First-principles data

Q: What does r²SCAN+rVV10 give for P-62m TaN(10-10) on a Pm-3m YPt3(111) substrate?
A: The work of separation per unit area is 4.69 J/m2, the shortest distance across the interface is 2.21 angstrom and the ΔΦ (TaN relative to YPt3) is -0.588 eV.

Q: What does DFT-HSE06 give for orthorhombic BaCdO2 in No. 62?
A: The theoretical VBM–CBM gap is 2.3 eV.

Task: estimate the r²SCAN+rVV10 result for P6_3/mmc MnAs(10-10) on a P-3m1 Sm2O2S(01-11) substrate (remark: this method failed a lab check: work of separation).
Answer: work of separation per unit area 0.678 J/m2

Task: estimate the r²SCAN+rVV10 result for P-6m2 WC(11-20) on a C2/m NbAs2(10-1) substrate.
Answer: work of separation per unit area 2.15 J/m2, shortest distance across the interface 1.95 angstrom and ΔΦ (WC relative to NbAs2) -0.333 eV

Q: What does r²SCAN+rVV10 give for Fm-3m LaN(100) on a F-43m SiGe(110) substrate, coincidence cell 2?
A: The work of separation per unit area is 1.31 J/m2, the shortest distance across the interface is 1.76 angstrom and the potential step due to the interface dipole is -2.53 eV.

Q: What does r²SCAN+rVV10 with HSE06 band edges give for Fm-3m Pb(111) on P-4m2 HgCdTe2(112) [zincblende (110)] (remark: this method failed a lab check: a barrier's change between two metals on one substrate)?
A: The electron injection barrier is -0.0980 eV and the hole injection barrier is 0.530 eV.

Task: estimate the r²SCAN+rVV10 with HSE06 band edges result for the Fm-3m Ag(100)/P4/nmm BaHfN2(001) interface (remark: this method failed a lab check: a barrier's change between two metals on one substrate).
Answer: electron injection barrier 1.06 eV and hole injection barrier 1.08 eV

Task: estimate the r²SCAN+rVV10 result for Fm-3m TaC(100) on P-4m2 InGaSb2(001) [zincblende (100)].
Answer: shortest distance across the interface 2.09 angstrom and potential step due to the interface dipole -0.741 eV

Q: What does r²SCAN+rVV10 give for Pm-3n Nb3Pt(111) on Imm2 Cu2SnTe3(101)?
A: The work of separation per unit area is 2.93 J/m2, the shortest distance across the interface is 2.65 angstrom and the ΔΦ (Nb3Pt relative to Cu2SnTe3) is -0.518 eV.

Q: What does DFT-r2SCAN give for orthorhombic WFeB in No. 62?
A: The volume is 10 Å³/atom.

Task: estimate the DFT-r2SCAN result for hexagonal CoGa2Al6 in No. 189.
Answer: net spin moment 0.0 Bohr magnetons per atom

Task: estimate the r²SCAN+rVV10 result for R-3c Ga2O3(01-12) on a R-3 ZnSnF6(01-12) substrate.
Answer: work of separation per unit area 1.01 J/m2, shortest distance across the interface 1.87 angstrom and potential step due to the interface dipole -2.17 eV

Q: What does r²SCAN+rVV10 give for Pm-3n W(110) on a P-3m1 Ba3MgNb2O9(11-20) substrate (remark: this method failed a lab check: work of separation)?
A: The work of separation per unit area is 1.82 J/m2.

Task: estimate the r²SCAN with HSE06 band edges result for the YAs/Ga2AsP(110) interface (remark: this method failed a lab check: a barrier's change between two contacts on one III–V crystal; this method failed a lab check: a barrier's change between two nitrides or other such compounds on Si or Ge).
Answer: electron injection barrier 1.17 eV and hole injection barrier 0.639 eV

Q: What does DFT-r2SCAN give for CsCl-type RuGa?
A: The formation enthalpy is -0.3 eV atom⁻¹.
Experimentally, it has a formation enthalpy of -70.8 kJ/mol (powder, high-temperature direct synthesis calorimetry).

Q: What does r²SCAN+rVV10 give for R-3 ZnSnF6(01-12) on a Cmcm Ta3N5(110) substrate?
A: The work of separation per unit area is 0.887 J/m2, the shortest distance across the interface is 1.91 angstrom and the potential step due to the interface dipole is 1.42 eV.